Computed values

Formula  Space group  Case  Functional  Result  measured
β-TeO3  -  -4.5% (0001) biaxial strain, out-of-plane dimension fixed  HSE06@PBE  calculated minimum direct band gap 3.150 eV  -
h-WO3  P6/mmm  ε_[0001] = +1.6%, uniaxial  DFT-PBEsol  volume per atom 15.3 Å³ per atom  unstrained WO3 (P6/mmm): volume = 14.99 Å³/atom (diffraction)
willemite-II Si3N4  -  at 16 gigapascals  WC  volume per atom 9.2 Å³ per atom  Si3N4 (P63/m) at ambient pressure: volume = 10.39 Å³/atom (150 K, diffraction)
HfZr3O8  P-42m  -  DFT (LDA)  volume per atom 10.8 Å³ per atom  -
InAl2N3  Immm  lattice parameters set to GaAl2N3 values  PBE+D3(BJ)  direction-averaged hole mass m_h (harmonic mean) 0.681 m0  -
ZrC  P63mc  P63mc configuration 1 prior to optimization  DFT-PBEsol  cell parameter a 3.647 Å; cell length c 44.12 Å; mass density 5.396 g/cc; average nearest-neighbor distance ⟨d_NN⟩ 2.170 Å; minimum distance from Zr to any other atom 2.140 Å  ZrC (fcc, Fm-3m): density = 6.7 g/cm³
ordered Mg0.6Zn0.4O  I4/mmm  -  DFT (LDA)  formation energy from the elements -2.33 eV per atom  -
ordered In0.75Al0.25Sb  R3m  -  DFT-PBE  formation energy from the elements -0.12 eV per atom  -
HfZr2TaS8  P2/m  lattice parameters set to HfZr2TaSe8 values  PBE+D3(BJ)  average nearest-neighbor distance ⟨d_NN⟩ 2.544 Å; mean bond length between the S site and its 3 nearest neighbours 2.556 Å  -
TaWN2  P4/mmm  lattice parameters set to TaNbN2 values  DFT-PBEsol  density of states N(E) averaged over approximately E_F ± 0.2 eV 0.538 states/eV per atom  -
wurtzite AlSb  -  +2.4% (11-20) biaxial strain  DFT-PBE  lowest optical phonon frequency at Γ (imaginary shown as negative) 50.33 cm-1  -
NbAs  Fm-3m  -  DFT-PBE  volume per atom 18.3 Å³ per atom  NbAs (I41md): volume = 17.39 Å³/atom (diffraction)
Li2IrO3  C2/m  +3% uniaxial deformation along [001], cell otherwise fixed  DFT-PBEsol  average nearest-neighbor distance ⟨d_NN⟩ 1.879 Å; minimum distance from O to its nearest neighbors 1.792 Å; longest O–X distance (X = first-shell neighbor) 2.427 Å  -
Ta  Fm-3m  -  MS2  volume per atom 18.2 Å³ per atom  Ta (P-421m): volume = 18.41 Å³/atom (diffraction)
VNbN2  P3m1  at 10 gigapascals  DFT-PBEsol  volume per atom 10.8 Å³ per atom  -
Sc2AlN3  C2/m  -  DFT-PBE  formation energy from the elements -1.60 eV per atom  -